r2SCAN+rVV10 gives PtPb<sub>2</sub> [I4/mcm] a density of 14.43 g/cm³, an energy above competing phases of 45 meV/atom, a cohesive energy of 4.28 eV/atom and a states at Fermi level of 0.46 per eV per atom. r2SCAN gives CdSnF4 [C2/c] a formation energy of -2.4 eV/atom. VASP (PBE, initial state) predicts that a surface with HO–Si(NH)–S–Si–OH dimers under −1% strain has a O 1s shift of 0.30 eV, a Si 2p shift of the left atom of 0.75 eV and a Si 2p shift of the right atom of 0.87 eV. r2SCAN predicts that PdAsS [P2<sub>1</sub>3] has a volume of 18 Å³/atom. In the lab, it shows a volume of 17.56 Å³/atom (diffraction). r2SCAN gives Li<sub>3</sub>Ba<sub>3</sub>Cu<sub>2</sub>P<sub>2</sub> [R3m] a volume of 25 Å³/atom. r2SCAN predicts that ThNi<sub>2</sub>Sn<sub>2</sub> [P4/nmm] has a volume of 20 Å³/atom. r2SCAN predicts that Pb<sub>2</sub>Sn(PO<sub>4</sub>)<sub>2</sub> [C2/c] has a density-of-states mass of the electrons of 1.65 mₑ, an electron mass in the lightest direction of 0.52 mₑ, an electron mass in the heaviest direction of 2.87 mₑ, an electrons' distance to the next band at their edge of 1.06 eV, a density-of-states mass of the holes of 7.58 mₑ and a hole mass in the lightest direction of 1.87 mₑ. r2SCAN gives KVO<sub>3</sub> [Pbcm] an electron self-trapping energy of 0.69 eV, a depth of the self-trapped electron's level of 1.68 eV and a depth of the level of an electron self-trapped on V of 1.68 eV. r2SCAN predicts that BaAl<sub>2</sub>S<sub>4</sub> [Cccm] has a calculated band gap of 4.2 eV. When BaAl2S4 (cubic, Pa-3) is measured, the band gap is 4.1 eV. HSE (33% exact exchange) predicts that GaN doped to 10^15 cm⁻³ with magnesium and grown at 920 °C with the anion chemical potential a fraction 1 of the way from the anion-poor to the anion-rich limit has an acceptor level of 0.461 eV. Our DFT code (PBEsol) gives Si: silicon with 1 As and 1 C added, and 3 Si removed, structure 26f667 an energy from the start of -0.15 eV. r2SCAN gives PdAs2 [Pa-3] a volume of 18 Å³/atom. Experimentally, it has a volume of 17.87 Å³/atom (diffraction). r2SCAN+rVV10 gives the (0001) face of Ti<sub>3</sub>As<sub>2</sub>S<sub>6</sub> [R-3m] a surface energy of 0.1 J/m2. r2SCAN predicts that Pd<sub>4</sub>PtSnP [Pmm2] has a density of 11.68 g/cm³, an energy above competing phases of -9 meV/atom, a cohesive energy of 4.64 eV/atom and a states at Fermi level of 0.41 per eV per atom. r2SCAN+rVV10 gives the (100) face of Li<sub>2</sub>PbZnO<sub>4</sub> [I-4] a surface energy of 1.4 J/m2. r2SCAN gives cubic perovskite CsSrBr<sub>3</sub> a formation energy of -2.3 eV/atom. r2SCAN+rVV10 predicts that Cs<sub>3</sub>Sc<sub>2</sub>I<sub>2</sub>Cl<sub>7</sub> [C2/c] has a density of 3.60 g/cm³, an energy above competing phases of 30 meV/atom and a cohesive energy of 3.93 eV/atom. PBE gives the (110) face of Ni<sub>2</sub>Si [I4/mmm] (no spin) a surface energy of 1.3 J/m2. r2SCAN+rVV10 gives the (0001) face of CsLaPt<sub>4</sub> [R-3m] (another cut) a surface energy of 0.5 J/m2. r2SCAN+rVV10 gives YSbF8 [P-1] a formation energy of -3.2 eV/atom. r2SCAN predicts that CaAcGe<sub>3</sub> [Cmcm] has a calculated band gap of 0.0 eV. DD-r2SCANH with spin-orbit coupling gives SrHf(BO<sub>3</sub>)<sub>2</sub> [R-3] a calculated band gap of 8.9 eV. HSE with spin-orbit coupling, exact exchange interpolated by composition gives −2%-strained GaInSb<sub>2</sub> a height of the lowest X or L valley of 0.227 eV. r2SCAN gives Ba3AgSbO6 [R-3c] a volume of 17 Å³/atom. Our DFT code (r2SCAN) predicts that the 4H polytype of SiC containing 10^20.5 Al dopant atoms/cm³ after 2000 °C growth in a 10^−1 bar hydrogen ambient with anion share 0.5 followed by annealing at 1200 °C (remark: hydrogen from H2 or its compound with the anion, whichever gives it the lower chemical potential) has a log10 of the holes per cm³ of 20.50, an acceptor level of 0.160 eV and a supersaturation of 0.0996 eV. DD-r2SCANH gives AlSiS3 [R-3] an excess of the least direct gap over the band gap by DD-r2SCANH of 0.17 eV. r2SCAN+rVV10 predicts that Sc<sub>3</sub>AlH [Pm-3m] has a volume of 17 Å³/atom. r2SCAN predicts that Y<sub>2</sub>MoN<sub>3</sub> [Immm] has a density of 6.44 g/cm³, an energy above competing phases of 149 meV/atom, a cohesive energy of 6.09 eV/atom and a states at Fermi level of 0.42 per eV per atom. PBE gives the (111) surface of LaPd2In [Fm-3m] a surface energy of 0.8 J/m2. a hybrid's calculation of manganese's light (HSE06 ΔSCF on r2SCAN+U's structure, scaled to measurement) gives K2NiF4-type Cs2CdCl4 [I4/mmm] an energy of Mn²⁺'s emission of 2.08 eV. r2SCAN+rVV10 gives the (001) face of PbVO<sub>3</sub>Cl [C2/m] a semilocal ionisation energy of 7.19 eV and a semilocal electron affinity of 5.28 eV. vdW-DF3-opt2 predicts that MgAl<sub>2</sub>Te<sub>4</sub> [P3m1] has a density of 4.52 g/cm³ and an energy above competing phases of 30 meV/atom.